First-principles data

Within HSE06 hybrid DFT, PbSrH₂O₂ClBr (P3m1, No. 156) is found to have a lattice constant a of 4.200 Å, a c lattice constant of 10.30 Å, a density ρ of 4.686 g/cm³, an average nearest-neighbor distance of 1.829 Å, a min. Pb–1NN distance of 2.516 Å and a largest Pb–ligand distance in the first coordination shell of 2.516 Å.
Within PET-OMat-S (machine-learned potential), NaLiCa2Br6 (R3) is found to have a formation enthalpy of -1.97 eV/atom.
Hf₂YN₃ (I4/mmm, No. 139) was studied in PET-OMAD-S (machine-learned potential), where its atomic volume equals 12.2 Å³/atom.
AlGa₂Co₆ (C2/m, No. 12) was studied in HSE06 hybrid DFT, where its net magnetic moment μ equals 1.10 μB/atom.
Within DFT (PBEsol), SiP₂O₇ (P6₃/m, No. 176) (+2% biaxial (0001) strain at constant perpendicular cell length) is found to have an average nearest-neighbor distance of 1.553 Å, a min. P–1NN distance of 1.522 Å and a largest P–ligand distance in the first coordination shell of 1.574 Å.
Within GAM, Sc2MnCuGa4 (Amm2) is found to have a net magnetic moment μ of 0.34 μB/atom.
Within HSE06 hybrid DFT, CmS2 (P21/m) is found to have a calculated bandgap energy of 0.00 eV.
GaZr₅HfSb₂ (Amm2, No. 38) was studied in PET-OMAD-S (machine-learned potential), where its atomic volume equals 21.2 Å³/atom.
SnZnO₃ (P4/mbm, No. 127) was studied in rigid-ion Morse (force field), where its frequency of the lowest Γ-point optical mode (negative values denote imaginary frequencies) equals -151.8 cm^-1.
NiAuAgIn (F-43m) was studied in MACE-MPA-0 (machine-learned potential), where its frequency of the lowest Γ-point optical mode (negative values denote imaginary frequencies) equals 89.59 cm^-1.
Within DFT (PBEsol), NiCo₄RhRu₂ (P4/mmm, No. 123) is found to have an elastic tensor component C11 of 378.1 GPa, an elastic tensor component C12 of 156.5 GPa, an elastic tensor component C13 of 210.7 GPa, an elastic tensor component C33 of 404.0 GPa, an elastic tensor component C44 of 203.1 GPa and a Hill-averaged Poisson ratio of 0.259.
Co₂Ti₅Ta (P4̄m2, No. 115) was studied in HSE06 hybrid DFT, where its frequency of the lowest Γ-point optical mode (negative values denote imaginary frequencies) equals -81.76 cm^-1.
Within mTASK, CdAt₂ (I4̄2d, No. 122) is found to have an electron effective mass m* of 0.46 m_0.
In experiments on Zn3P2 (P42/nmc) at ambient pressure, the band gap is 1.5 eV. tetragonal Zn₃P₂ (at 15 GPa) was studied in HSE06 hybrid DFT, where its calculated bandgap energy equals 1.09 eV.
Within r2SCAN meta-GGA, Pt₄Pd₄Fe (C2/m, No. 12) (fixed FePd₄Ni₄ cell) is found to have a density of electronic states g(E) within roughly 0.2 eV on either side of the Fermi level of 0.856 states/eV per atom, a spin polarization ratio near the Fermi energy of -13.81 % and a maximum local spin moment of 3.393 μB.
When Sn3U (Pm-3m) is measured, the volume is 24.49 Å³/atom (diffraction). Within rVV10, AuCu3-type Sn₃U (remark: not the ground state; doubtful) is found to have an atomic volume of 25.9 Å³/atom.
When Cu2HgSnSe4 (tetragonal, I-42m) is measured, the density is 6.47 g/cm³. Cu2HgSnSe4 (I-4) was studied in r2SCAN meta-GGA, where its density ρ equals 6.402 g/cm³, its average nearest-neighbor distance equals 2.467 Å, its lattice constant a equals 5.813 Å, its c lattice constant equals 11.70 Å and its mean distance between the mercury site and the 4 closest atoms equals 2.680 Å.
Within DFT (PBEsol), Fe₂NpSi₂ (I4/mmm, No. 139) ((001) biaxial strain, ε = +1.5%) is found to have a net magnetic moment μ of 0.54 μB/atom.
PtPd₂CoTe₆ (R3̄, No. 148) (at 0.5 GPa) was studied in HSE06 hybrid DFT (remark: doubtful), where its density of electronic states g(E) within roughly 0.2 eV on either side of the Fermi level equals 0.339 states/eV per atom.
Within rev-vdW-DF2, SnTaHfS₆ (P3m1, No. 156) is found to have an atomic volume of 21.3 Å³/atom.
SbRhF₆ (R3̄, No. 148) was studied in DFT-LDA, where its directional harmonic mean hole mass ⟨1/mh*⟩⁻¹ equals 4.151 m_0.
PdPtFe₄ (F4̄3m, No. 216) was studied in EAM (force field), where its frequency of the lowest Γ-point optical mode (negative values denote imaginary frequencies) equals 73.36 cm^-1.
ordered LuTa₀.₅Nb₀.₅O₄ (P2, No. 3) (fixed Gd₂TaNbO₈ cell) was studied in HSE06 hybrid DFT, where its energy at which optical absorption first reaches 10 per micrometre equals 5.655 eV, its power reflection coefficient at 589 nm equals 13.87 %, its RI at 589 nm equals 2.187, its extinction coefficient κ (λ = 589 nm) equals 0.000, its RI at 193 nm equals 2.980 and its extinction coefficient κ (λ = 193 nm) equals 0.898.
Within HSE06+D3, Sc₂H₂FBr₃ (P3m1, No. 156) (sheared by +4.5% between the [112̄0] and [0001] axes) is found to have a calculated smallest direct gap of 4.114 eV, a strain energy Es of 0.542 meV/atom and a shear component of the stress tensor of 0.165 GPa.